Calculated properties

formula; space group; system; theory; remark; volume [Å³/atom]; measured
Cu4Si; I4/m; -; MACE-MPA-0 (machine-learned potential); -; 11.9; -
In2AsBi; I-42d, No. 122; -; DFT-PBEsol; -; 32.7; -
Ag2HgGeSe4; I-4, No. 82; -; optB88-vdW; -; 27.4; -
chalcopyrite CuInS2; I-42d; +1% biaxial strain in the (001) plane; PET-MAD-S 1.6 (machine-learned potential); -; 21.3; unstrained CuInS2 (I-42d): volume 21.22 Å³/atom (diffraction)
Cd4Se3Te; P3m1, No. 156; -; Stillinger-Weber (force field); -; 29.2; -
La2AlGa; C2; -; DFT-PBEsol; -; 27.2; -
LiTaF6 (lithium hexafluorotantalate); Fm-3m, No. 225; -; DFT-PBEsol; -; 15.1; -
MgHgO2 (magnesium mercury oxide); R-3m, No. 166; +2.4% strain applied along the [0001] axis; SevenNet-0 (machine-learned potential); -; 14.1; -
Sn2Ge4SiC; Fmm2, No. 42; -; DFT-r2SCAN; -; 21.9; -
KRbMg3GeP4; P2, No. 3; -; DFT-r2SCAN; -; 25.2; -
Cs2Pb2I2Cl3Br; Amm2, No. 38; -; PET-OMat-S (machine-learned potential); -; 41.6; -
CsLiHgTe2 (cesium lithium mercury telluride); I-4m2, No. 119; -; PET-MAD-S 1.6 (machine-learned potential); -; 34.2; -
Ni-Ag-Zn compound Ni2Ag2Zn; I4/mmm, No. 139; -; optB86b-vdW; -; 13.6; -
MoBr6 (molybdenum bromide); P-31m, No. 162; -; DFT (LDA); -; 25.8; -
Mo3CP2; R32, No. 155; -; SCAN; -; 13.0; -
ZrCuSiAs-type LaZnAsO; -; -; SevenNet-0 (machine-learned potential); -; 19.3; -
Sb3Ga2N4As; R3m; -; DFT-HSE06; -; 19.7; -
MgYIn2O (magnesium yttrium indium oxide); P4/mmm, No. 123; -; DFT-PBEsol; -; 21.5; -
Zn5Se2Te3; R3m, No. 160; -; Stillinger-Weber (force field); -; 26.1; -
AlZr2Ti; P4/mmm; -; EAM (force field); -; 20.7; -
GaAl4As3P2; R3m; -; DFT (LDA); -; 21.3; -
Mo-W compound Mo2W5; R-3m, No. 166; -; DFT-PBEsol; -; 15.6; -
SnC; P3m1; +2.4% biaxial strain in the (0001) plane; MACE-MPA-0 (machine-learned potential); -; 16.7; -
TbMn2B2 (terbium manganese boride); I4/mmm, No. 139; -; DFT-HSE06; "not the ground state; doubtful"; 14.0; -
Mg3GaN (magnesium gallium nitride); Pm-3m, No. 221; -; LAK; -; 15.5; -
In6PSb5; C222; at 2 GPa; r²SCANh; -; 31.9; -
HfZr3C4; Cmmm; -; PET-OMat-S (machine-learned potential); -; 12.9; -
InB4NP4; R3m, No. 160; -; PET-MAD-S 1.6 (machine-learned potential); -; 12.5; -
LiAgPbSnS2Se2; P1; -; DFT-PBEsol; -; 24.2; -
BaScSiF; P4/nmm, No. 129; -; DFT-r2SCAN; -; 25.2; -
Ta-Ga compound TaGa; Cmcm, No. 63; -; DFT-r2SCAN; -; 16.2; -
C7Ge4Si; P3m1, No. 156; -; DFT-r2SCAN; -; 11.3; -